Computed values

compound	space group	system	method	remark	result	experiment
HfCoPt6	P4/mmm	-	DFT-PBEsol	-	electronic DOS in a window of about ±0.4 eV centered on the Fermi energy 1.018 states/eV per atom; largest local spin magnetic moment μ_spin 2.175 Bohr magnetons	-
InGaNAs	P3m1	-	WC	-	electronic DOS in a window of about ±0.2 eV centered on the Fermi energy 0.319 states/eV per atom	-
Sc3GaAlN5	I4mm	-	mBJ	-	calculated minimum direct band gap 1.340 eV	-
RbCuFeF6	C2/c	-	PBE+U	-	average volume per atom 16 Å³/atom	-
Cd3ZnTe2Se2	Amm2	uniaxial strain ∥ [001]: -2.4%	DFT-r2SCAN	-	average electron effective mass 0.10 m_0	-
WAg	Cmmm	-	WC	-	electronic DOS in a window of about ±0.2 eV centered on the Fermi energy 0.654 states/eV per atom; average Fermi velocity 5.616 10⁵ m/s	-
ZrTiO4	P-4m2	at 10 GPa	GW (G0W0@PBE)	-	calculated minimum direct band gap 4.023 eV	ZrTiO4 (alloy, Pbcn) at ambient pressure: band gap = 3.65 eV (diffuse reflectance at room temperature)
calcite-type vanadium borate	R-3c	ferromagnetic (0001) planes stacked antiferromagnetically	DFT-PBE	-	average volume per atom 9 Å³/atom	VBO3 (R-3c): volume = 8.64 Å³/atom (diffraction)
Ni4GeSi3	Pm	-	SCAN	-	electronic DOS in a window of about ±0.2 eV centered on the Fermi energy 0.239 states/eV per atom	-
Y2ScAlO6	P4/mmm	on the lattice of La2ScAlO6	DFT-HSE06	-	calculated energy gap 3.7 eV	-
TaW2Mo2C5	P3m1	P3m1 configuration, 20% heteroatomic pairs	DFT-PBEsol	-	calculated energy gap 0.0 eV	-
cubic perovskite strontium ferrate(IV)	-	-	MACE-MPA-0 (machine-learned potential)	-	average volume per atom 12 Å³/atom	-
TaWRu	P3m1	-	DFT-PBEsol	-	electronic DOS in a window of about ±0.2 eV centered on the Fermi energy 0.983 states/eV per atom; average Fermi velocity 4.369 10⁵ m/s	-
HfTa	Cm	-	DFT-PBEsol	-	average distance from the Ta site to its 12 nearest neighbors 3.035 Å	-
WMo3Te8	Pm	-	r2SCAN+rVV10	doubtful: it includes the strain energy of another functional's geometry	formation energy per atom -0.2 eV per atom	-
In8Te4Se3S	-	2D form, +0.75% in-plane biaxial strain	DFT-PBEsol	-	average nearest-neighbor distance 2.710 Å; vertical distance between the top and bottom atoms 5.437 Å; minimum first-shell distance around In 2.580 Å; longest In bond length in the first coordination shell 2.809 Å	-